When La3CuGe3 in Imm2 (-3% biaxial strain in the (001) plane, other dimensions held) is calculated with BLYP, the calculated bandgap energy is 0.00 eV.
When CaMnSiCO6 in R3 is calculated with r2SCAN+rVV10, the calculated bandgap energy is 2.50 eV.
When Ruddlesden-Popper barium orthostannate in I4/mmm, #139 (+4.5% shear deformation between [001] and [100]) is calculated with PBEsol0, the calculated bandgap energy is 5.35 eV.
We ran DFT (PBEsol) on rock-salt strontia in Fm$\bar{3}$m, #225 (pressure: 8 GPa) and found that its calculated bandgap energy is 3.08 eV. Experimentally, SrO (Fm-3m) at ambient pressure has a band gap of 5.7 eV.